Simulation summary

1. Ca2H3AsO6 in P-62m: PBEsol (remark: doubtful: the cell is unstable against strain in DFT) Poisson's ratio (Hill average) 0.402
2. zincblende ZnSe in F-43m: PBE+D3 Poisson's ratio (Hill average) 0.308, longitudinal speed of sound in a polycrystal 4.384 km/s, transverse speed of sound in a polycrystal 2.308 km/s, elastic Debye temperature 271.3 K [lab value: Poisson's ratio = 0.28 (polycrystal, CVD), longitudinal speed of sound = 4.37 km/s, transverse speed of sound = 2.46 km/s, Debye temperature = 273 K]
3. C in Fd-3m: PBE Poisson's ratio (Hill average) 0.071, Vickers hardness (empirical estimate) 78.46 GPa, longitudinal speed of sound in a polycrystal 17.93 km/s, transverse speed of sound in a polycrystal 12.18 km/s, elastic Debye temperature 2214 K [lab value: Poisson's ratio = 0.0691 (single crystal), Vickers hardness = 10000 kgf/mm² (diamond, natural), longitudinal speed of sound = 18200 m/s (diamond, natural diamond), transverse speed of sound = 12.35 km/s (295 K, Voigt-Reuss-Hill average of measured elastic constants), Debye temperature = 2230 K (diamond)]
4. zincblende MgSe in F-43m: LDA Poisson's ratio (Hill average) 0.362, longitudinal speed of sound in a polycrystal 4.606 km/s, transverse speed of sound in a polycrystal 2.144 km/s, elastic Debye temperature 244.8 K
5. lithium arsenide Li3As in Pm-3m: PBE Poisson's ratio (Hill average) 0.270, longitudinal speed of sound in a polycrystal 4.936 km/s, transverse speed of sound in a polycrystal 2.769 km/s, elastic Debye temperature 366.0 K
6. CsCl-type AgMg: vdW-DF-C09 Poisson's ratio (Hill average) 0.289, longitudinal speed of sound in a polycrystal 4.526 km/s, transverse speed of sound in a polycrystal 2.464 km/s, elastic Debye temperature 313.4 K
7. cadmium fluoride CdF2 in P42/mnm: PBEsol (remark: doubtful) Poisson's ratio (Hill average) 0.400 [lab value: CdF2 (fluorite, Fm-3m): Poisson's ratio = 0.36 (295 K, Hill average of single-crystal constants, ultrasonic pulse)]
8. intermetallic NaHg3 in Pm-3m: PBEsol Poisson's ratio (Hill average) 0.366, longitudinal speed of sound in a polycrystal 1.944 km/s, transverse speed of sound in a polycrystal 0.894 km/s, elastic Debye temperature 105.1 K